DyOBr [P4/nmm] was studied in r2SCAN meta-GGA, where its density equals 6.83 g/cm³ and its energy above competing phases equals -102 meV/atom. Within RPBE, a (001)-oriented surface of PbRh₃O₆ [Cmcm] is found to have an adsorption energy of O by RPBE of 2.82 eV. Within r²SCAN+U+rVV10, Co2TiSi4O12 [P-1] is found to have a shear modulus of 32 GPa and a Young's modulus of 85 GPa. The (001) surface of Nb11Co10Au4Hg4Sn11 [Amm2] was studied in learned potential, on a structure that it relaxed and DFT didn't, where its adsorption energy of O by a learned potential, on a structure that it relaxed and DFT didn't equals 2.89 eV, its adsorption energy of OOH by a learned potential, on a structure that it relaxed and DFT didn't equals 4.85 eV and its adsorption energy of O less that of OOH by a learned potential, on a structure that it relaxed and DFT didn't equals -1.96 eV. Within r2SCAN meta-GGA, a (112̄3)-oriented surface of Bi₂(CN₂)₃ [R3̄c] is found to have a surface energy of 0.27 J/m². O vacancy in Ta2O5 [Pmmn] was studied in a hydrogen-like model (on r²SCAN's band mass) (remark: a hydrogen-like estimate), where its distance of the anion vacancy's deepest level from a band edge, by HSE06 equals 0.02 eV and its defect's donor level by HSE06, below the conduction-band bottom equals 0.00 eV. La₃AcSi₄O₁₃ [P1̄] was studied in r2SCAN meta-GGA, where its shear modulus equals 41 GPa and its Young's modulus equals 106 GPa. Within r2SCAN meta-GGA, HfPd₅Sb₂ [I4/mmm] is found to have a formation energy of -0.59 eV per atom. Within HSE06 hybrid DFT, Pr6Dy9H4O15F11 [Cm] (remark: 4f levels left out) is found to have a calculated least direct gap of 5.05 eV and a calculated band gap with spin-orbit coupling of 4.98 eV. SbAsTe₃ [R3c] (spin-unpolarized) was studied in r²SCAN+rVV10, where its calculated least direct gap equals 0.51 eV. Pd₂ZnAl [Fm3̄m] was studied in r2SCAN meta-GGA, where its bulk modulus equals 167 GPa. Nb₅S₆F₆ [C2/c] was studied in r²SCAN+rVV10 (remark: the magnetic order is undecided), where its largest atomic moment equals 0.19 μB, its magnetisation equals 0.04 T, its size of the spin polarisation at Fermi level equals 100 % and its lead of parallel spins over the best other order equals 0.0 meV per magnetic atom. Within PBE0, Cs₂KYH₆ [Fm3̄m] is found to have a formation energy of -0.36 eV per atom. Within G0W0 with spin-orbit coupling, InGaAsP [R3m] is found to have a calculated band gap of 1.12 eV. A neutral N vacancy in NaCa3Hf4N8 [R-3m] was studied in r2SCAN meta-GGA, where its change of the net moment by a vacancy equals 0.00 μB. Within r2SCAN meta-GGA, CsLa₄As₂Te₃ [R3̄m] is found to have a shear modulus of 25 GPa and a Young's modulus of 63 GPa. Ti₇Co₆Sn₇ [R3] was studied in r2SCAN meta-GGA, where its net magnetic moment equals 0.00 μB per atom. Within DFT (PBEsol), a (001)-oriented surface of BaHfTi₂N₄ [P4/nmm] is found to have a surface energy of 0.56 J/m². Within r2SCAN meta-GGA, La2(O2)3 [R-3c] is found to have a shear modulus of 45 GPa and a Young's modulus of 118 GPa. Within HSE06 hybrid DFT, hexaindium heptasulfide (In₆S₇) [P2₁/m] is found to have a calculated least direct gap of 0.92 eV, a density of 4.96 g/cm³ and an energy above competing phases of 39 meV/atom. Experiment gives it a band gap of 0.64 eV (single crystal, electrical conductivity and Hall coefficient against temperature). WSi2P4 [P63/mmc] was studied in r2SCAN meta-GGA, where its net magnetic moment equals 0.00 μB per atom. Li3Mg2Zn7In3Se2S13 [P1] was studied in r²SCAN+rVV10, where its volume equals 21.4 Å³ per atom. WPd2 [I4/mmm] was studied in a calculation of the electrons' pair interaction (RPA screening on LDA's bands), where its screened Coulomb repulsion μ equals 0.31. Within r2SCAN meta-GGA, Co₅Pt₄ [Cmcm] is found to have a bulk modulus of 230 GPa. Within r2SCAN meta-GGA, Co5Ir4 [Cmcm] is found to have a largest atomic moment of 2.03 μB, a magnetisation of 0.00 T, a size of the spin polarisation at Fermi level of 0.00 % and a lead of parallel spins over the best other order of -19 meV per magnetic atom. V₅Mn₄Fe₂ [P4/mmm] was studied in r2SCAN meta-GGA, where its mean energy of a set of vacancies equals 2.72 eV. A (150)-oriented surface of BaAu [Cmcm] was studied in r2SCAN meta-GGA, where its surface energy equals 0.49 J/m². LiRuO₃ [R3̄] was studied in HSE06 hybrid DFT, where its calculated least direct gap equals 2.60 eV. Cu₄Al₄TeS₇ [P1] was studied in SCAN, where its calculated band gap equals 1.40 eV. Within DFT-LDA, Tb₆Mg₂₃ [Fm3̄m] (compare: mixture) (remark: 4f levels left out) is found to have a calculated band gap in LDA of 0.00 eV. A (101̄0)-oriented surface of zincite (zinc oxide) was studied in r2SCAN meta-GGA, where its ionization potential equals 5.87 eV. Experimentally, it has an ionisation energy of 7.82 eV ((10-10) face). Mg2GeTe4 [Fd-3m] was studied in r²SCAN+rVV10, where its net magnetic moment equals 0.00 μB per atom.